GdLuO3 (Pnma) / r2SCAN / net magnetic moment: 0.00 μB per atom
BaRu2Si (Cmcm) / r2SCAN+rVV10 / density: 7.61 g/cm³ / energy above competing phases: 280 meV/atom / cohesive energy: 5.27 eV/atom / states at Fermi level: 0.72 per eV per atom
(211) IrZr₂ surface (I4/mcm, tetragonal) / r2SCAN / surface energy: 1.89 J/m²
Al₃InS₄ (P2/m, monoclinic) / r2SCAN+rVV10 / density: 2.86 g/cm³ / energy above competing phases: 151 meV/atom / cohesive energy: 4.17 eV/atom
Mg₁₅O₁₉Zn₄ (P6₃, hexagonal) / HSE06 / formation energy: -2.46 eV per atom
ScW2Mo (F-43m) / r2SCAN / net magnetic moment: 0.00 μB per atom
Al₂CoGa (Cmcm, orthorhombic) / r2SCAN / surface energy of the lowest termination of the easiest face: 1.02 J/m² / work function of the lowest termination of the easiest face: 4.64 eV / share of Al in the easiest face as seen from above: 1 %
HgIn₄MgSe₈ (F4̄3m, cubic) / HSE06 / calculated band gap: 0.86 eV
Br₃LuTb (C2/m, monoclinic) / r2SCAN+rVV10 / shear modulus: 18 GPa / Young's modulus: 45 GPa
AlCrTa2O8 (Cmm2) / PBE0 / largest atomic moment: 2.45 μB / magnetisation: 0.00 T / lead of parallel spins over the best other order: -1 meV per magnetic atom
GdI₄Na (P2/c, monoclinic) / PBEsol ΔSCF, scaled to measurement / estimated energy of Ce³⁺'s lowest 4f-5d absorption: 3.32 eV
GaPd₃ (P6₃/mmc, hexagonal), Va(Pd)× defect / r2SCAN with the RPA's correction / energy of a vacancy of Pd with the RPA's correction: 0.88 eV